First-principles data

* Ba2ZnBiSb (space group Ima2), +2.4% (100) biaxial strain: DFT (LDA) average volume per atom 35 Å³ per atom
* Cs2Pb2Cl3I3 (space group Pmm2): PET-OMAD-S+D3(BJ) (machine-learned potential) formation energy per atom -1.4 eV atom⁻¹
* Sc2GeHfO7 (space group Cm): DFT-PBEsol average volume per atom 13 Å³ per atom
* NbTi3C4 (space group R-3m), -1% (0001) biaxial strain: MACE-MPA-0 (machine-learned potential) E_strained − E_unstrained 3.739 meV atom⁻¹, mean in-plane normal stress in the tension-positive convention -5.840 GPa
* KBiHf2Se6 (space group P4/mmm): DFT-PBEsol calculated energy band gap 0.0 eV
* MoAs (space group I41md), using the NbAs cell parameters: MACE-MPA-0 (machine-learned potential) incompressibility 80 GPa
* Ge3Si3P8 (space group C2): PET-MAD-S 1.6 (machine-learned potential) incompressibility 65 GPa
* K2SeBr6 (space group Fm-3m), at 3 GPa: DFT (r2SCAN) average volume per atom 28 Å³ per atom [measured: K2SeBr6 (Fm-3m) at ambient pressure: volume 30.91 Å³/atom (diffraction)]
* HfWTi2O8 (space group Cmm2): MS2 (remark: doubtful: it includes the strain energy of another functional's geometry) formation energy per atom -3.0 eV atom⁻¹
* Hf3SnO8 (space group Pm-3m): MACE-MPA-0 (machine-learned potential) average volume per atom 11 Å³ per atom
* high quartz (SiO2): PET-MAD-S 1.6 (machine-learned potential) average volume per atom 14 Å³ per atom [measured: volume 13.23 Å³/atom (diffraction)]
* Sn2GeTe3 (space group P-3m1), +2% strain applied along the [0001] axis: DFT (r2SCAN) (remark: doubtful) E_strained − E_unstrained 1.392 meV atom⁻¹